Computed values

Task: estimate the GLLB-SC result for tetragonal titanium orthosilicate (TiSiO4) [No. 109] ((100)-plane biaxial strain: +1.5%).
Answer: reciprocal of the direction-averaged inverse hole effective mass 1.810 m_e

Task: estimate the LDA result for trigonal Mn2PI [No. 156].
Answer: net magnetization 0.02 μ_B/atom

Task: estimate the optB88-vdW result for tetragonal TiZnCu2S4 [No. 121] (remark: doubtful: it includes the strain energy of another functional's geometry).
Answer: formation energy -0.91 eV per atom

Task: estimate the PBEsol result for Cd2SSe [P1].
Answer: volume per atom 26.5 Å3/atom

Q: What does LDA give for 6H-SiC [P63mc]?
A: The theoretical min. direct gap is 3.082 eV.
Experimentally, SiC (3C, F-43m) has a smallest direct gap of 5.8 eV (X5v-X1c critical point transition, assigned with band calculation, reflectivity).

Task: estimate the MACE-MPA-0 (machine-learned potential) result for cubic iron palladium (FePd) [No. 221] (remark: not the ground state).
Answer: volume per atom 14.4 Å3/atom

Q: What does HSE06@PBE give for trigonal ordered In0.75Ga0.25Te0.5Se0.5 [No. 156] ((0001)-plane biaxial strain: -0.5%)?
A: The theoretical min. direct gap is 0.900 eV.

Q: What does SevenNet-0 (machine-learned potential) give for CaPb3 [Pm-3m] (remark: without LO-TO splitting)?
A: The highest optical phonon frequency at Γ is 81 cm-1.

Q: What does LDA give for monoclinic TaTiSi4 [No. 11] ((001)-plane biaxial strain: +0.5%)?
A: The d_max from Ta to its first coordination shell is 2.816 Å and the strain perpendicular to the (001) plane is -0.359 %.

Q: What does PBE give for CaMgHf2P4 [P4/mmm]?
A: The volume per atom is 19.4 Å3/atom.

Task: estimate the rigid-ion Morse (force field) result for monoclinic zirconia (ZrO2) [No. 12].
Answer: volume per atom 15.1 Å3/atom
As measured, ZrO2 (P21/c) has a volume of 11.70 Å³/atom (diffraction).

Task: estimate the PBE result for Ag3In3Sb2 [Pmm2].
Answer: formation energy 0.05 eV per atom

Q: What does SevenNet-0 (machine-learned potential) give for hexagonal In2CaSbP [No. 186]?
A: The volume per atom is 29.3 Å3/atom.

Task: estimate the PBEsol result for tetragonal Cu3AgCo [No. 107] ((001)-plane biaxial strain: +1.6%).
Answer: strain perpendicular to the (001) plane -2.553 %

Q: What does PBEsol give for monoclinic SnGeSi10 [No. 8] (remark: doubtful: the gap is so narrow that the bands may be inverted)?
A: The reciprocal of the direction-averaged inverse hole effective mass is 0.193 m_e.

Q: What does PBE give for orthorhombic NiFe2 [No. 65]?
A: The theoretical band gap is 0.00 eV.

Q: What does GFN1-xTB (tight binding) give for monoclinic VTi2CrC4 [No. 12] (+1.6% biaxial (100) strain at constant perpendicular cell length)?
A: The total energy per atom referenced to zero strain is 9.330 meV/atom and the average in-plane normal stress (+ tensile, − compressive) is 9.156 GPa.

Task: estimate the PBE result for tetragonal RuTiSr2O6 [No. 123] (cell parameters taken from Ba2TiRuO6).
Answer: N(E) within ~0.2 eV of EF 0.383 states/eV per atom and maximum local spin moment 0.175 μ_B

Q: What does WC give for AuCrC2O6 [R-3]?
A: The net magnetization is 0.30 μ_B/atom.

Task: estimate the r2SCAN result for GeSnC2 [P-6m2] (remark: doubtful: it includes the strain energy of another functional's geometry).
Answer: formation energy 1.18 eV per atom

Task: estimate the PET-OMat-S (machine-learned potential) result for rhombohedral ordered GaTe0.5S0.5 [No. 166] ((10-10)-plane biaxial strain: +1%).
Answer: total energy per atom referenced to zero strain 0.145 meV/atom and average in-plane normal stress (+ tensile, − compressive) 0.176 GPa

Task: estimate the PBE result for AlF3 [Pm-3m] (+3% uniaxial strain along [001]).
Answer: volume per atom 12.3 Å3/atom
In experiments on unstrained AlF3 (R-3c), the volume is 10.90 Å³/atom (diffraction).

Q: What does HSE03 give for a 2D sheet of Sn3SSe5 (ε_biax = +1% in plane)?
A: The theoretical band gap is 1.37 eV.

Task: estimate the PBEsol result for rhombohedral AlInZn3O6 [No. 160] ((0001)-plane biaxial strain: -1%).
Answer: strain perpendicular to the (0001) plane 0.851 %

Task: estimate the PBE result for Ba2SnPbO6 [P4/mmm].
Answer: crystallographic density Dx 7.400 g/cc, average nearest-neighbor distance 2.284 Å, unit-cell parameter a 4.273 Å, cell parameter along the c axis 8.560 Å and Sn-site bond length averaged over the 6 nearest neighbours 2.111 Å

Q: What does PBEsol give for Ga3SbN4 [P3m1] (on the lattice of Ga3AlN4)?
A: The electronic density of states at the Fermi level N(EF) is 0.215 states/eV per atom.

Q: What does PET-OMAD-S (machine-learned potential) give for tetragonal WSi2 [I4/mmm] (+2.4% uniaxial strain along [110], other dimensions held) (remark: without LO-TO splitting)?
A: The highest optical phonon frequency at Γ is 422 cm-1.
When WSi2 (I4/mmm) is measured, the highest zone-centre phonon is 450 cm⁻¹ (film, Raman scattering).

Q: What does MACE-MPA-0 (machine-learned potential) give for YPtSn2 [P4/mmm]?
A: The volume per atom is 22.3 Å3/atom.

Q: What does rigid-ion Morse (force field) give for anatase titanium dioxide (+2% uniaxial deformation along [001], cell otherwise fixed) (remark: without LO-TO splitting)?
A: The highest optical phonon frequency at Γ is 762 cm-1.
In the lab, unstrained TiO2 (anatase, I41/amd) shows a highest zone-centre phonon of 639 cm⁻¹ (powder, Raman).

Task: estimate the HSE06 result for rhombohedral scandium aluminate (ScAlO3) [No. 160].
Answer: theoretical band gap 4.32 eV

Q: What does PET-MAD-S 1.6 (machine-learned potential) give for hexagonal RuMo [No. 187] (+1.6% biaxial (0001) strain at constant perpendicular cell length)?
A: The lowest optical-branch frequency at the BZ center (negative for an imaginary mode) is 116.8 cm-1.

Q: What does r2SCAN give for Mg2C2O3Se3 [C2] (remark: doubtful)?
A: The CBM effective mass is 1.93 m_e.